optB88-vdW run on ZrSn3S8 (C2/m) finished: mean atomic volume = 23.5 Å^3/atom
PET-OMat-S (machine-learned potential) run on akimotoite (MgSiO3) (R-3), +1.5% biaxial strain in the (0001) plane finished: mean atomic volume = 9.3 Å^3/atom [measured: unstrained MgSiO3 (R-3): volume = 8.75 Å³/atom (diffraction)]